First-principles data

A15 Ta3Au [Pm-3n], (100) surface by r2SCAN → surface energy 2.6 J/m2
Co3MoTi4 [P4/mmm] by r2SCAN+DMFT at 600 K with a fixed double counting → resistivity's change with a tenth of the assumed scattering rate 74 %
SnZnLi2S4 [Pmn21] by DD-RSH-CAM with spin-orbit coupling → computed band gap 3.8 eV; vs measured: SnZnLi2S4 (Pc): band gap = 2.87 eV (powder, diffuse reflectance)
Ga3RuGd [Pm-3m] by r2SCAN+rVV10 → formation energy -0.6 eV/atom
TiMgDy2O6 [P21/c], (1 1 1) surface by PBEsol → surface energy 1.3 J/m2
SnZrO4 [Cmmm] by HSE06 → computed band gap 3.9 eV
Ag2HgGeTe4 [I-4] by HSE06 → lattice thermal conductivity along a at 300 K by the Boltzmann equation in HSE06 0.80 W/(m K), lattice thermal conductivity along b at 300 K by the Boltzmann equation in HSE06 0.80 W/(m K), lattice thermal conductivity along c at 300 K by the Boltzmann equation in HSE06 0.77 W/(m K), free path beyond which half of the heat is carried at 300 K by the Boltzmann equation in HSE06 55.4 nm, mean lattice thermal conductivity with one isotope of each element at 300 K by the Boltzmann equation in HSE06 0.79 W/(m K), share of the heat-carrying phonons' scattering that is by four-phonon collisions at 300 K by the Boltzmann equation in HSE06 26.8 %
YGe64 [P-43m] by r2SCAN → highest vibration at Γ, without the longitudinal shift 303 cm⁻¹, lowest optical vibration 56 cm⁻¹, frequency of Y in step with its own copies 181.9 cm⁻¹
Hg6Ac [P4/mmm] by r2SCAN → density 12.02 g/cm³, energy above competing phases 32 meV/atom, cohesive energy 1.17 eV/atom, states at Fermi level 0.56 per eV per atom
Hg2Cd2ZnTe5 [I-4m2] by r2SCAN+rVV10 → volume 33 Å³/atom
LuNd3 [Pm-3m] by linear response in r2SCAN → electron-phonon coupling λ 0.89
double perovskite ReCoCa2O6, double counting: fixed, bands: pbesol, kelvin: 600, wavelength: 633 by PBEsol+DMFT at 600 K with no U on the anions and a fixed double counting, paramagnetic, from the conductivity under 0.5 eV → plasma energy of the conductivity under 0.5 eV by DMFT 0.98 eV
CoAgCa2N2 [Pmmm] by r2SCAN → net magnetic moment 0.0 μB/atom
NbCuTe2 [P63mc] by rev-vdW-DF2 → density 7.38 g/cm³, energy above competing phases 108 meV/atom, states at Fermi level 0.06 per eV per atom
ZrCrO4 [I41/a] by r2SCAN+U → density 5.47 g/cm³, energy above competing phases 98 meV/atom
SnBe2GeAs4 [I-4] by Boltzmann equation in r2SCAN → share of the lattice thermal conductivity that is tunnelling between modes at 300 K by the Boltzmann equation in r2SCAN 0.21 %, ratio of the best direction's lattice thermal conductivity to the worst's at 300 K by the Boltzmann equation in r2SCAN 1.19, lattice thermal conductivity in its worst direction at 300 K by the Boltzmann equation in r2SCAN 26.80 W/(m K), mean width of the phonons, as a share of their frequency, at 300 K by the Boltzmann equation in r2SCAN 0.31 %, mean lattice thermal conductivity in r2SCAN at 300 K 30.2 W/(m K)
wolframite-type MnMoO4 [P2/c] by derived from displacements and Berry phases for the dielectric response (r2SCAN+U) → lowest polar vibration 146 cm⁻¹
Mg2HfZr2 [I4/mmm] by derived from Eliashberg theory (on r2SCAN's linear response, with PBEsol's spin-orbit correction) → depairing current density without defects 0.00 MA/cm²
Zr2La2O5S2 [I4/mmm] by r2SCAN → electronic permittivity by r2SCAN 4.98
Zr3GeN [Cmcm] by r2SCAN → coherence length without defects in r2SCAN 1915 nm, London penetration depth without defects in r2SCAN 71 nm, product of λ and the phonons' mean square energy in r2SCAN 303 meV², logarithmic mean energy of the phonons that couple 22.9 meV
SrAg2GeS4 [I222] by r2SCAN → volume 23 Å³/atom
Cd2GeSe4 [I-42m] by HSE06 → volume 29 Å³/atom
Pd2BaGe [Pmmn] by r2SCAN+rVV10 → volume 23 Å³/atom
Ag8SiS6 [Pna21], (100) surface by r2SCAN → ionization energy 5.5 eV
Zr3NaTe6 [P-3m1] by r2SCAN → bulk modulus 25 GPa
Nb7Ta3 [C2/m], (5 1 0) surface by r2SCAN → surface energy 2.3 J/m2
TaTi3Ge2C2 [P3m1] by the Boltzmann equation for a metal (on r2SCAN's electron-phonon coupling, with PBEsol's spin-orbit correction) → mean free path of electrons at 300 K in r2SCAN, with any correction for spin-orbit coupling 7.1 nm, phonon-limited resistivity at 300 K in r2SCAN, with any correction for spin-orbit coupling 19.02 μΩ cm, resistivity at 300 K of a square wire 8 nm wide in r2SCAN, with any correction for spin-orbit coupling 25.7 μΩ cm, Drude lifetime of the electrons at 300 K 11.19 fs, ratio of the highest to the lowest resistivity by direction in r2SCAN, with any correction for spin-orbit coupling 2.02, phonon-limited resistivity at 300 K along the best direction in r2SCAN, with any correction for spin-orbit coupling 15.81 μΩ cm
Cu2MgP2O8 [P21/c], temperature: 300 by r2SCAN+U (remark: without scattering by spins) → lattice thermal conductivity in its best direction at 300 K by the Boltzmann equation in r2SCAN+U 2.70 W/(m K), mean lattice thermal conductivity with one isotope of each element at 300 K by the Boltzmann equation in r2SCAN+U 2.31 W/(m K), lattice thermal conductivity along a at 300 K by the Boltzmann equation in r2SCAN+U 1.99 W/(m K), lattice thermal conductivity along b at 300 K by the Boltzmann equation in r2SCAN+U 2.26 W/(m K), lattice thermal conductivity along c at 300 K by the Boltzmann equation in r2SCAN+U 2.65 W/(m K)
Fe4Er3Ge4 [Immm] by r2SCAN (remark: 4f moments left out) → net magnetic moment 0.0 μB/atom
V4MnCoO12 [C2] by r2SCAN+U → largest atomic moment 4.10 μB, magnetisation 0.38 T, lead of parallel spins over the best other order 1 meV per magnetic atom
ZnBa2Sb2 [Ibam] by HSE06 → formation energy -1.0 eV/atom
cubic pyrochlore yttrium pyrogermanate by r2SCAN → formation energy -2.9 eV/atom